DFT results

crystal	space group	system	experiment	method	mean atomic volume [Å3/atom]
tetragonal TaYSr2O6	I4/m, #87	-	TaYSr2O6 (P21/c): volume = 14.04 Å³/atom (293 K, diffraction)	r²SCANh	14.1
tetragonal BeMoB	I4_1md, #109	-	-	r²SCAN	9.3
orthorhombic Ga2Ni5Y12	Imm2, #44	-	-	r²SCAN	24.4
trigonal Pd4Os3Re5	P3m1, #156	-	-	r²SCAN	14.5
CuAlSi2N4	I-4	-	-	r²SCAN	9.8
LiLa4CoO8	C2/m	-	-	r²SCAN+U	12.9
KPt2AlO6	C2/m	-	-	r²SCAN+rVV10	14.6
Fr2Rb2OBr2	I4/mmm	-	-	r²SCAN	40.2
TlAu2I3	P-421m	-	-	r²SCAN+rVV10	34.7
tetragonal IrCo5Fe2	I4/mmm, #139	-	-	r²SCAN	11.8
Ba3Mn2O8	R-3m	-	volume = 15.53 Å³/atom (295 K, diffraction)	GGA-PBE	16.0
WTeSe	R3m	-	-	rev-vdW-DF2	23.1
orthorhombic AlCaBO4	Pnma, #62	-	AlCaBO4 (Ccc2): volume = 12.89 Å³/atom (diffraction)	r²SCAN	10.1
Co3MnF12	P-1	-	-	r²SCAN+U	12.0
rhombohedral Zn7Nb6	R-3m, #166	spin-unpolarized	-	r²SCAN	15.4
orthorhombic S2Br2	Aea2, #41	-	volume = 30.02 Å³/atom (diffraction)	rev-vdW-DF2	33.8
monoclinic Bi2Ba2O2Te3	C2/m, #12	-	-	r²SCAN+rVV10	30.0
cubic Th3Sb4	I-43d, #220	-	volume = 29.51 Å³/atom (diffraction)	r²SCAN	30.3
monoclinic Ni2Sc3Si2	C2/m, #12	-	-	GGA-PBE	16.5
orthorhombic MoCs2O4	Cmcm, #63	-	MoCs2O4 (Pnma): volume = 23.15 Å³/atom (diffraction)	GGA-PBE	25.9
trigonal V2Al2K2O9	P-3m1, #164	-	-	r²SCAN+U	15.9
Na3VO4	Pmn21	no spin	-	r²SCAN	14.7
orthorhombic WO2Cl2	Fmm2, #42	-	-	GGA-PBEsol	21.8
eta-Ti3N2	-	-	-	r²SCAN	11.2